Computed values

CaSn<sub>3</sub>S<sub>4</sub> (Pm); r²SCAN+rVV10; volume per atom: 24.0 Å3/atom
HfNi<sub>3</sub>Si<sub>2</sub> (C2/m); DFT-r2SCAN; volume per atom: 12.8 Å3/atom
NbTe<sub>3</sub> (Cmcm); DFT-r2SCAN; volume per atom: 27.8 Å3/atom
Ag(SO<sub>2</sub>)(AsF<sub>6</sub>) (P2<sub>1</sub>/c); DFT-r2SCAN; volume per atom: 14.4 Å3/atom
LiYF4 (I41/a); DFT-r2SCAN; volume per atom: 11.9 Å3/atom; vs experiment: volume = 11.93 Å³/atom (diffraction)
Ho<sub>8</sub>Cr<sub>7</sub>O<sub>28</sub>(NO<sub>4</sub>) (I222); r²SCAN+U; volume per atom: 12.7 Å3/atom
Zn2Sc2O5 (R3m); DFT-r2SCAN; volume per atom: 12.2 Å3/atom
MnRuSb<sub>6</sub> (C2/m); DFT-r2SCAN; volume per atom: 26.1 Å3/atom
MgTi<sub>3</sub>O (Cmcm); DFT-r2SCAN; volume per atom: 14.8 Å3/atom
CeNiIn (P-62m); DFT-r2SCAN; volume per atom: 21.1 Å3/atom
BaTm<sub>2</sub>O<sub>4</sub> (Cmcm); DFT-r2SCAN; volume per atom: 15.1 Å3/atom
CsLiCdTe<sub>2</sub> (I-4m2); DFT-HSE06; volume per atom: 34.6 Å3/atom
PdGa<sub>3</sub>(NO<sub>2</sub>)<sub>4</sub>(NO<sub>3</sub>)<sub>16</sub> (C2); r²SCAN+rVV10; volume per atom: 11.9 Å3/atom
LiSr2Nb3O10 (I-4m2); DFT-r2SCAN; volume per atom: 13.4 Å3/atom
PtAg<sub>24</sub>Sn<sub>7</sub> (Imm2); DFT-r2SCAN; volume per atom: 18.5 Å3/atom
HfZr<sub>7</sub>N<sub>8</sub> (Fm-3m); DFT-r2SCAN; volume per atom: 12.0 Å3/atom
HoCl2F (C2/c); r²SCAN+rVV10; volume per atom: 19.9 Å3/atom
Sc2S3-type Lu<sub>2</sub>Se<sub>3</sub>; DFT-r2SCAN; volume per atom: 27.1 Å3/atom
AgPbBiTe<sub>3</sub> (Imm2); r²SCAN+rVV10; volume per atom: 30.7 Å3/atom
Mg<sub>2</sub>Co<sub>5</sub>B<sub>4</sub> (Pbam); DFT-r2SCAN; volume per atom: 9.4 Å3/atom
Nd<sub>5</sub>Ta<sub>2</sub>O<sub>12</sub> (C2/m); DFT-r2SCAN; volume per atom: 14.9 Å3/atom
ThNi<sub>2</sub>Zn<sub>3</sub> (P6/mmm); DFT-r2SCAN; volume per atom: 15.7 Å3/atom
RbKTeO<sub>4</sub> (Ama2); DFT-r2SCAN; volume per atom: 20.9 Å3/atom
AgSbTe (C2/m); DFT-r2SCAN; volume per atom: 29.6 Å3/atom